DFT results

DFT-PBE run on B2 TiCo [Pm-3m] finished: bulk modulus K = 163 GPa; vs experiment: bulk modulus = 154 GPa
PET-OMat-S (machine-learned potential) run on cubic intermetallic AgZn [Pm-3m], keeping the HfZn lattice finished: bulk modulus K = 47 GPa